Simulation summary

gamma TiAl by r²SCAN (remark: the magnetic order is undecided) => site magnetic moment (max.) 0.36 μB, saturation magnetisation μ_0M_s 0.00 T, magnitude of the spin polarization at the Fermi level 0.00 %, min(E_non-FM) − EFM -1 meV per magnetic atom
ErCrTeO6 (space group #163) by HSE06 (remark: 4f moments left out) => site magnetic moment (max.) 2.44 μB, saturation magnetisation μ_0M_s 0.00 T, min(E_non-FM) − EFM -4 meV per magnetic atom
Y2Cu2O5 (space group Pna21) by HSE06 (remark: the magnetic order is undecided) => site magnetic moment (max.) 0.71 μB, saturation magnetisation μ_0M_s 0.00 T, min(E_non-FM) − EFM 0.0 meV per magnetic atom
Fe5Rh3 (space group #229) by r²SCAN => site magnetic moment (max.) 3.30 μB, saturation magnetisation μ_0M_s 2.06 T, magnitude of the spin polarization at the Fermi level 43 %, min(E_non-FM) − EFM 198 meV per magnetic atom
Ti3CrGaGe3 (space group #162) by r²SCAN => site magnetic moment (max.) 2.37 μB, saturation magnetisation μ_0M_s 0.00 T, magnitude of the spin polarization at the Fermi level 0.00 %, min(E_non-FM) − EFM -24 meV per magnetic atom
Li2Cu5Si4O14 (space group #2) by r2SCAN+U => site magnetic moment (max.) 0.73 μB, saturation magnetisation μ_0M_s 0.00 T, min(E_non-FM) − EFM -6 meV per magnetic atom
HoAl (space group Cmcm) by r²SCAN (remark: 4f moments left out; the magnetic order is undecided) => site magnetic moment (max.) 0.13 μB, saturation magnetisation μ_0M_s 0.00 T, magnitude of the spin polarization at the Fermi level 0.00 %, min(E_non-FM) − EFM -2.9 meV per magnetic atom; vs experimental value: HoAl (Pbcm): saturation moment per atom = 3.1 μB; HoAl (orthorhombic, Pbcm): ordered moment = 8.8 μB (for Ho, neutron diffraction)
PrCrO4 (space group I41/amd) by r²SCAN (remark: 4f moments left out) => site magnetic moment (max.) 0.73 μB, saturation magnetisation μ_0M_s 0.00 T, min(E_non-FM) − EFM -13 meV per magnetic atom
pyrochlore Mn2In2O7 by r2SCAN+U => site magnetic moment (max.) 2.68 μB, saturation magnetisation μ_0M_s 0.607 T, min(E_non-FM) − EFM 13 meV per magnetic atom
MnFe2Al3 (space group #123) by GGA-PBEsol => site magnetic moment (max.) 2.09 μB, saturation magnetisation μ_0M_s 0.15 T, magnitude of the spin polarization at the Fermi level 41 %, min(E_non-FM) − EFM 11 meV per magnetic atom
Ca3Mn2O7 (space group #36) by r2SCAN+U => site magnetic moment (max.) 2.52 μB, saturation magnetisation μ_0M_s 0.00 T, min(E_non-FM) − EFM -25 meV per magnetic atom
TiV3O9 (space group #12) by HSE06 (remark: the magnetic order is undecided) => site magnetic moment (max.) 0.74 μB, saturation magnetisation μ_0M_s 0.07 T, min(E_non-FM) − EFM 0.0 meV per magnetic atom
BaCo2(AsO4)2 (space group R-3) by r²SCAN (remark: the magnetic order is undecided) => site magnetic moment (max.) 2.58 μB, saturation magnetisation μ_0M_s 0.41 T, min(E_non-FM) − EFM -1 meV per magnetic atom; vs experimental value: ordered moment = 2.9 μB (single crystal, for Co, 4.2 K, helimagnetic, moments in (001) plane, neutron diffraction)
Cu5FeO8 (space group P-1) by r2SCAN+U (remark: the magnetic order is undecided) => site magnetic moment (max.) 3.92 μB, saturation magnetisation μ_0M_s 0.23 T, magnitude of the spin polarization at the Fermi level 85 %, min(E_non-FM) − EFM -71 meV per magnetic atom
Fe3B2 (space group P4/mbm) by r²SCAN => site magnetic moment (max.) 2.68 μB, saturation magnetisation μ_0M_s 1.90 T, magnitude of the spin polarization at the Fermi level 32 %, min(E_non-FM) − EFM 126 meV per magnetic atom
Li2CrF6 (space group #14) by r2SCAN+U (remark: the magnetic order is undecided) => site magnetic moment (max.) 1.64 μB, saturation magnetisation μ_0M_s 0.25 T, min(E_non-FM) − EFM 1 meV per magnetic atom
Sm3Lu (space group #194) by r²SCAN (remark: 4f moments left out) => site magnetic moment (max.) 0.20 μB, saturation magnetisation μ_0M_s 0.00 T, magnitude of the spin polarization at the Fermi level 0.00 %, min(E_non-FM) − EFM -5 meV per magnetic atom
Heusler Co2MnGa (space group #225) by r²SCAN => site magnetic moment (max.) 2.95 μB, saturation magnetisation μ_0M_s 1.12 T, magnitude of the spin polarization at the Fermi level 20 %, min(E_non-FM) − EFM 26 meV per magnetic atom; vs experimental value: ordered moment = 3 μB (L21, for Mn), saturation moment per atom = 1.01 μB (cubic Heusler)
Cu5O2(AsO4)2 (space group #2) by HSE06 => site magnetic moment (max.) 0.75 μB, saturation magnetisation μ_0M_s 0.00 T, min(E_non-FM) − EFM -8 meV per magnetic atom
Ba3Mn2O8 (space group #166) by HSE06 => site magnetic moment (max.) 1.52 μB, saturation magnetisation μ_0M_s 0.00 T, min(E_non-FM) − EFM -2 meV per magnetic atom
Co20Al3B6 (space group #225) by r²SCAN => site magnetic moment (max.) 1.51 μB, saturation magnetisation μ_0M_s 0.96 T, magnitude of the spin polarization at the Fermi level 41 %, min(E_non-FM) − EFM 55.8 meV per magnetic atom; vs experimental value: ordered moment = 0.6 μB (for Co, thermomagnetic measurement), saturation moment per atom = 0.41 μB (Cr23C6 type)
Ti4MoCo (space group #65) by r²SCAN => site magnetic moment (max.) 1.26 μB, saturation magnetisation μ_0M_s 0.40 T, magnitude of the spin polarization at the Fermi level 10 %, min(E_non-FM) − EFM 34 meV per magnetic atom
ZnCrO(PO4) (space group C2/c) by r2SCAN+U => site magnetic moment (max.) 2.35 μB, saturation magnetisation μ_0M_s 0.00 T, min(E_non-FM) − EFM -19 meV per magnetic atom
NiH6C4O6 (space group P21/c) by r2SCAN+rVV10 => site magnetic moment (max.) 1.66 μB, saturation magnetisation μ_0M_s 0.00 T, min(E_non-FM) − EFM -17 meV per magnetic atom
D03 Fe3Si by OFR2 => site magnetic moment (max.) 2.53 μB, saturation magnetisation μ_0M_s 1.36 T, magnitude of the spin polarization at the Fermi level 11 %, min(E_non-FM) − EFM 43 meV per magnetic atom; vs experimental value: ordered moment = 2.4 μB (for Fe), saturation magnetisation = 1.24 T
Ti2Cu3 (space group P4/nmm) by GGA-PBEsol (remark: the magnetic order is undecided) => site magnetic moment (max.) 0.26 μB, saturation magnetisation μ_0M_s 0.00 T, magnitude of the spin polarization at the Fermi level 0.00 %, min(E_non-FM) − EFM -2 meV per magnetic atom
NiHf2N2 (space group #164) by r²SCAN (remark: the magnetic order is undecided) => site magnetic moment (max.) 0.26 μB, saturation magnetisation μ_0M_s 0.00 T, magnitude of the spin polarization at the Fermi level 0.00 %, min(E_non-FM) − EFM -3 meV per magnetic atom
Zn4CoO5 (space group #156) by r2SCAN+U => site magnetic moment (max.) 2.46 μB, saturation magnetisation μ_0M_s 0.00 T, min(E_non-FM) − EFM -46 meV per magnetic atom
L12 MnNi3 (space group #221) by r²SCAN => site magnetic moment (max.) 3.54 μB, saturation magnetisation μ_0M_s 1.45 T, magnitude of the spin polarization at the Fermi level 30 %, min(E_non-FM) − EFM 92 meV per magnetic atom; vs experimental value: ordered moment = 3.5 μB (for Mn, roughly), saturation magnetisation = 1.09 T (0 K, atomically ordered, absolute saturation)
MnNiRhIn (space group #216) by r²SCAN => site magnetic moment (max.) 3.94 μB, saturation magnetisation μ_0M_s 1.00 T, magnitude of the spin polarization at the Fermi level 40 %, min(E_non-FM) − EFM 78.2 meV per magnetic atom
MnNi5 (space group #12) by r²SCAN => site magnetic moment (max.) 3.52 μB, saturation magnetisation μ_0M_s 1.24 T, magnitude of the spin polarization at the Fermi level 61 %, min(E_non-FM) − EFM 44.7 meV per magnetic atom
Al5TaN6 (space group #12) by r²SCAN => site magnetic moment (max.) 0.64 μB, saturation magnetisation μ_0M_s 0.00 T, magnitude of the spin polarization at the Fermi level 0.00 %, min(E_non-FM) − EFM -78 meV per magnetic atom